Calculated properties

With LDA, we obtain for a neutral Va_Cs center (next to 1 Br, 6 Cs and 3 P) in Cs₄PBr (space group R3̄m, no. 166) (24-atom supercell, elemental reference states) (remark: doubtful: it includes the strain energy of another functional's geometry) an E_f of 1.38 eV.
With GGA-PBEsol, we obtain for In2PAs (space group P-4m2) a cell volume per atom of 26.8 Å3/atom.
With mBJ, we obtain for Cd2TiSnO6 (space group R3) a hole effective mass mh* harmonically averaged over directions of 1.633 m₀.
With GGA-PBEsol, we obtain for a neutral Va_Ge center (site 6 of 6) in Ge₃C (space group P3m1, no. 156) (carbon-rich, 32 atoms/cell) (remark: doubtful) an E_f of 0.25 eV.
Calculations on an atomically thin sheet of niobium(IV) sulfide (space group P6₃/mmc, no. 194) (thickness of 5 layers) with PBE+D3(BJ) yield a mean distance to the closest neighbouring atom of 2.464 Å, a thickness t measured between outermost atomic centres of 26.30 Å and an average interlayer spacing of 5.790 Å.
Calculations on the wurtzite indium monophosphide (101̄0) surface (14.6 Å slab) with HSE06@PBE yield a calculated Eg of 1.44 eV. Experimentally, InP (P63mc) has a band gap of 1.42 eV (nanostructure, 300 K, photoluminescence).
With PBE+D3, we obtain for a Si_As center (site 1 of 2) in Rb₃As₅O₉ (space group P31m, no. 157) (1/10 substitution) a calculated widest band gap in the vicinity of the Fermi level of 1.659 eV and a calculated E_gap (HOMO-LUMO) of 1.659 eV.
With BLYP, we obtain for the (001) surface of Cu2NiSn (space group Cmcm) (6.5 Å film) an E_vac − EF of 4.07 eV.
With LDA, we obtain for a sheet of 4H-NbSe2 (space group P-6m2) (1 layer) an E_vac − EF of 5.86 eV. Measurements on NbSe2 (P63/mmc) find a work function of 5.9 eV.
Calculations on ZrHf₃S₈ (space group P3̄m1, no. 164) with revPBE yield a hole effective mass mh* harmonically averaged over directions of 0.664 m₀.
With HSE06@PBE, we obtain for a thin (112̄0)-oriented layer of AlGaPSb (ca. 8 Å thick, in the ordered crystal's own setting, outermost Sb sites occupied by Bi) an EA of 3.47 eV.
Calculations on the W₄Ti (100) surface (space group C2/m, no. 12) (12.8 Å slab) with PET-OMat-S (machine-learned potential) yield a γ_surf of 3.35 J/m2.
With GGA-PBE, we obtain for an atomically thin sheet of moly disulfide a VBM depth below vacuum of 5.94 eV.
With r²SCAN, we obtain for a (111) film of Rh (about 11 Å thick) a near-Fermi-level density of states (DOS, window half-width ≈ 0.2 eV) of 1.474 states/eV per atom.
With r²SCAN, we obtain for the CuMnAl₂ (110) surface (space group P4/mmm, no. 123) (7.9 Å slab) a total magnetic moment per atom of 0.75 μB/atom.
With GGA-PBEsol, we obtain for AlInO₃ (space group P6₃/mmc, no. 194) a unit cell dimension a of 3.252 Å and a lattice parameter c of 11.88 Å.
Calculations on the Ta₂HfO₆ (101̄0) surface (space group P3̄m1, no. 164) (6.3 Å slab) with SevenNet-0 (machine-learned potential) yield a γ_surf of 0.65 J/m2.
Calculations on the TlScSe₂ (112̄0) surface (space group R3̄m, no. 166) (3.9 Å slab) with GGA-PBE yield a calculated Eg of 1.98 eV.
With WC, we obtain for a neutral Va_In center in Al₃InO₆ (space group R3, no. 146) (40 atoms per supercell) a total spin moment ms of the cell of 3 Bohr magnetons and a largest atomic spin magnetic moment of 0.526 Bohr magnetons.
Calculations on an atomically thin sheet of boron nitride (space group P6̄m2, no. 187) (thickness of 3 layers) with HSE06@PBE yield an EA of 0.84 eV. Measurements on BN (cubic, F-43m) find an electron affinity of -0.3 eV.
With HSE06@PBE, we obtain for caesium peroxide (space group Immm, no. 71) a calculated Eg of 3.37 eV.
With MACE-MPA-0 (machine-learned potential), we obtain for a neutral Hᵢ center in sodalite-type magnesium monoxide (magnesium-rich, 24 atoms/cell) an E_f of 1.00 eV.
With GGA-PBEsol, we obtain for W₂NbTa₃C₆ (space group P6̄2m, no. 189) a cell volume per atom of 10.9 Å3/atom.
With GGA-PBEsol, we obtain for the PdRh (101̄1) surface (space group R3̄m, no. 166) (9.3 Å slab) a mean distance to the closest neighbouring atom of 2.630 Å, a slab thickness d between the centres of the outermost atoms of 8.674 Å and a minimum distance between any two atoms of 2.571 Å.
Calculations on GeSi2C2Sn (space group Cm) with GGA-PBE yield a near-Fermi-level density of states (DOS, window half-width ≈ 0.2 eV) of 0.089 states/eV per atom.
With PET-OMat-S+D3(BJ) (machine-learned potential), we obtain for SnSSe (space group Cm, no. 8) a cell volume per atom of 24.3 Å3/atom.
With r2SCAN+rVV10, we obtain for an I_Br center in Li₅Cl₃Br₂ (space group R3̄m, no. 166) (1/8 substitution) a calculated widest band gap in the vicinity of the Fermi level of 5.434 eV and a calculated E_gap (HOMO-LUMO) of 5.434 eV.
Calculations on a neutral Va_Bi center in bismuth oxyselenide (space group I4/mmm, no. 139) (25 atoms per supercell) with PBE0 (remark: doubtful: the moment doesn't fit the electron count, so bands are partly filled on this k-mesh) yield a calculated widest band gap in the vicinity of the Fermi level of 1.555 eV, a calculated E_gap (HOMO-LUMO) of 0.000 eV, a total spin moment ms of the cell of 1.499 Bohr magnetons and a largest atomic spin magnetic moment of 0.219 Bohr magnetons.
With GGA-PBEsol, we obtain for a Co_Cu center in Sn₂Ni₂CuAu₃ (space group Amm2, no. 38) (1/4 substitution) a unit cell dimension a of 4.117 Å, a b-axis lattice constant of 5.649 Å, a lattice parameter c of 11.12 Å, an average distance from the dopant site to its 10 nearest neighbors of 2.639 Å and a relative change in volume per atom of -0.494 %.
Calculations on the InLa₆Mg (010) surface (space group Cm, no. 8) (5.6 Å slab) with GGA-PBE yield a mean distance to the closest neighbouring atom of 3.404 Å, a slab thickness d between the centres of the outermost atoms of 3.728 Å and a minimum distance between any two atoms of 3.328 Å.
With GGA-PBE, we obtain for an Al_Sn center (next to 4 Ge) in SnSiGe₂ (space group P3m1, no. 156) (1/8 substitution) an energy of substitution of -0.09 eV.
With MACE-MPA-0 (machine-learned potential), we obtain for the Ga₃PdLa (100) surface (space group I4̄m2, no. 119) (4.2 Å slab) a γ_surf of 0.94 J/m2.